DFT results

According to AK13, AcBLi₂S₂Se₂ [Fmm2, #42] has an electron band mass of 0.53 m0. At the r2SCAN meta-GGA level, ordered In₀.₆Al₀.₄P₀.₈Sb₀.₂ [Imm2, #44] shows a softest optical mode frequency at q = 0 (negative if unstable) of 45.57 cm⁻¹, a lattice thermal conductivity at room temperature, averaged over x, y and z of 19.36 W/(m K) and a directionally averaged lattice thermal conductivity at room temperature without isotope scattering of 19.46 W/(m K). When unstrained SnTe (Fm-3m) is measured, the volume is 31.11 Å³/atom (diffraction). According to HSE06 hybrid DFT, rocksalt SnTe [Fm3̄m, #225] (+1% uniaxial strain along [110]) has an average volume per atom of 32.9 Å³ per atom. According to DFT-LDA, PdTe₄Ti [P3̄m1, #164] (remark: doubtful: the average over energy may be far from the value at the Fermi level itself, and can even change the other way) has a near-Fermi-level density of states (DOS, window half-width ≈ 0.2 eV) of 0.590 states/eV per atom. According to DFT (PBEsol), Ag₈Ga [I4/mmm, #139] (remark: without LO-TO splitting) has a highest optical phonon frequency at Γ of 158 cm⁻¹. According to MACE-MPA-0+D3(BJ) (machine-learned potential), ScLiSe2 [P-3m1] has an incompressibility of 52 GPa. At the HSE06 hybrid DFT level, F₆InThTl [P6̄, #174] (+3% biaxial strain in the (0001) plane, other dimensions held) shows a softest optical mode frequency at q = 0 (negative if unstable) of -37.68 cm⁻¹. At the HSE06 hybrid DFT level, CuSr₂ [Fm3̄m, #225] (remark: doubtful: the average over energy may be far from the value at the Fermi level itself, and can even change the other way) shows a near-Fermi-level density of states (DOS, window half-width ≈ 0.2 eV) of 0.739 states/eV per atom. Measurements on unstrained Ge (Fd-3m) find a volume of 22.63 Å³/atom (diffraction). According to Tersoff (force field), hexagonal-diamond Ge (+2.4% biaxial strain in the (0001) plane) has an average volume per atom of 23.5 Å³ per atom. Experiment gives unstrained BeO (P42/mnm) a volume of 6.97 Å³/atom (diffraction). According to r²SCAN+rVV10, β-BeO (+1% biaxial strain in the (110) plane) has an average volume per atom of 7.2 Å³ per atom. At the PET-OMat-S (machine-learned potential) level, AuRuSn₄ [P4/mmm, #123] shows a GH of 16.31 GPa, an aggregate Young's modulus Y (VRH) of 45.48 GPa, an elastic constant C11 of 94.40 GPa, an elastic constant C12 of 69.59 GPa, an elastic constant C13 of 56.68 GPa and an elastic constant C33 of 89.68 GPa. At the r2SCAN meta-GGA level, F₆InNaSn [P312, #149] (+0.5% biaxial strain in the (0001) plane) shows a strain-induced change in total energy of 0.119 meV/atom and a mean in-plane normal stress in the tension-positive convention of 0.210 GPa. According to OFR2, Mn₂Pt₃ [I4/mmm, #139] (remark: not the ground state) has a near-Fermi-level density of states (DOS, window half-width ≈ 0.2 eV) of 0.599 states/eV per atom, an electron spin polarization in an energy window around EF of 31.16 % and a maximum spin magnetic moment on a single atom of 3.848 μ_B. According to MS-PBEl, Ti6Ga2P [P-62m] has an E_form of -0.69 eV per atom. At the DFT (PBEsol) level, Co₃NiTa₂ [R3̄m, #166] shows a polycrystalline shear wave velocity of 3.175 km/s and a Debye characteristic temperature from elastic data of 456.9 K. At the MACE-MPA-0+D3(BJ) (machine-learned potential) level, Al₅As₆In₂Sb [R3m, #160] (-1.5% biaxial strain in the (0001) plane) (remark: without LO-TO splitting) shows a highest optical phonon frequency at Γ of 364 cm⁻¹.